DFT results

* Pb2SnNbO6 in P4/mmm, at 9 GPa: DFT (PBEsol) volume 13 Å³/atom
* Ga3AlO6 in Cm, monoclinic, uniaxial [001] strain of +1%: SevenNet-0+D3(BJ) (machine-learned potential) volume 10 Å³/atom
* delta-tungsten mononitride in P-6m2, hexagonal, ε_biax = +2% in the (0001) plane: DFT (LDA) volume 10 Å³/atom; vs measured: unstrained WN (P-6m2): volume = 10.23 Å³/atom (diffraction)
* Ge4SSe7 in C2, monoclinic: DFT (LDA) volume 25 Å³/atom
* laurite (ruthenium disulphide): DFT (LDA) volume 14 Å³/atom; vs measured: volume = 14.72 Å³/atom (diffraction)
* HfTaSi2O8 in C2/m, monoclinic, ε_biax = -0.75% in the (100) plane: PBE+D3(BJ) volume 12 Å³/atom
* ScIn2P2Bi in P-6m2, hexagonal: PBE+D3(BJ) volume 29 Å³/atom
* Sr2WO4 in I4/mmm, tetragonal: PET-OMat-S (machine-learned potential) volume 15 Å³/atom
* NaCu3O2 in R-3m, rhombohedral: TPSS volume 15 Å³/atom
* beta-tridymite silicon dioxide in P6_3/mmc, hexagonal, uniaxial [11-20] strain of +1.2%: DFT (r2SCAN) volume 17 Å³/atom; vs measured: unstrained SiO2 (P63/mmc): volume = 15.23 Å³/atom (diffraction)
* HfZrNbN3 in P-3m1, -3% biaxial strain in the (0001) plane: DFT (PBEsol) volume 11 Å³/atom
* Na2Li4MnO5 in I4mm, tetragonal: PBE+U volume 11 Å³/atom
* AlP2N3 in C2/m, monoclinic, ε_biax = +0.5% in the (001) plane: rev-vdW-DF2 volume 12 Å³/atom
* VNbO4 in P-42_1m, tetragonal: DFT (PBEsol) volume 11 Å³/atom
* Ti2N2O in Cc, monoclinic, ε_biax = -1.2% in the (001) plane: PET-OMat-S (machine-learned potential) volume 10 Å³/atom
* Co2Pd3Si10 in I4/mmm, tetragonal, ε_biax = +1.6% in the (001) plane: DFT (r2SCAN) volume 14 Å³/atom